## Zn2Mg2S3Se (space group P3m1, #156), uniaxially strained by +2% along [11-20]
r²SCAN results
atomic volume: 22.1 Å^3/atom

## SnMg3O (space group Pm-3m, #221)
vdW-DF2 results
atomic volume: 17.4 Å^3/atom

## AlSc2N3 (space group Cmcm, #63)
HISS+SOC results
atomic volume: 10.3 Å^3/atom

## bcc elemental tantalum, (111) biaxial strain, ε = -1%
optB86b-vdW results
atomic volume: 17.8 Å^3/atom
measured: unstrained Ta (Im-3m): volume 18.01 Å³/atom (diffraction)

## Cu5Pd (space group Cmmm, #65)
PET-OMat-S (machine-learned potential) results
atomic volume: 12.4 Å^3/atom

## In3AlN4 (space group R3m)
r²SCAN results
atomic volume: 14.3 Å^3/atom

## PtCaSiGe2 (space group I4mm, #107), (110) biaxial strain, ε = +2.4%
r²SCAN results
atomic volume: 19.4 Å^3/atom

## MgNa2SbH (space group P4/mmm, #123)
rev-vdW-DF2 results
atomic volume: 19.3 Å^3/atom

## Ga4NP2As (space group R3m), at 6 GPa
GFN1-xTB (tight binding) results
atomic volume: 19.1 Å^3/atom

## Ru2Ge (space group Fm-3m, #225)
GGA-PBEsol results
atomic volume: 15.4 Å^3/atom

## Pd2Ba2SiGe5 (space group Amm2, #38)
LDA results
atomic volume: 20.3 Å^3/atom

## ZnMgTe2 (space group P-4m2, #115), 4/4 SL
PET-OMAD-S (machine-learned potential) results
atomic volume: 30.5 Å^3/atom

## GaAlIn2As2PSb (space group Pm)
HSE results
atomic volume: 26.4 Å^3/atom

## BiZnAgO4 (space group I-4, #82)
MACE-MPA-0 (machine-learned potential) results
remark: doubtful: it relaxed to a cell whose proportions differ from the given one's by over 8%
atomic volume: 17.6 Å^3/atom

## ZnHg2Pb3S6 (space group P3m1, #156)
PET-OMAD-S (machine-learned potential) results
atomic volume: 28.1 Å^3/atom

## Sn2TiZr5 (space group I4/mmm, #139)
r2SCAN+SOC results
atomic volume: 21.6 Å^3/atom